Calculated properties

Formula & Space group & System & experimental value & Functional & Remark & Calculated bandgap [eV] \\
\hline
Ta$_{3}$W$_{2}$C$_{5}$ & I4/mmm, #139 & +0.8% biaxial strain in the (001) plane & - & PBE & - & 0.00 \\
SrCaGa$_{2}$H$_{2}$F$_{8}$ & I4/mmm, #139 & +2% biaxial strain in the (100) plane & - & PBE0@PBE & - & 6.97 \\
ZnSiP2 & Fdd2 & - & ZnSiP2 (chalcopyrite, I-42d): band gap = 2.07 eV & revPBE & - & 1.45 \\
InB$_{2}$N$_{2}$P & P3m1, #156 & - & - & PBE0 & - & 1.96 \\
spinel CdCr$_{2}$Se$_{4}$ & Fd$\bar{3}$m, #227 & - & band gap = 1.3 eV (300 K) & HSE06 & - & 1.19 \\
epsilon-FeSi & P213 & +1% biaxial strain in the (111) plane & unstrained FeSi (B20 cubic chiral, P213): band gap = 0.06 eV (single crystal, electrical resistivity) & PBEsol & doubtful: the gap is so narrow that the bands may be crossed or inverted & 0.13 \\
ScLu2AlO6 & R3 & - & - & WC & - & 4.50 \\
ordered Sn$_{0.25}$Ge$_{0.75}$O$_{2}$ & C2/m, #12 & +0.5% biaxial strain in the (001) plane & - & PBE0@PBE & - & 3.26 \\